GGA-PBEsol run on metacinnabar (HgS) (remark: without LO-TO splitting) finished: ω_max(Γ) = 167 cm⁻¹; vs measured: HgS (F-43m): highest zone-centre phonon 177 cm⁻¹ (film, optical spectra)
vdW-DF run on ZrScCo4Si4 in Cmmm finished: V/N = 14.2 Å3/atom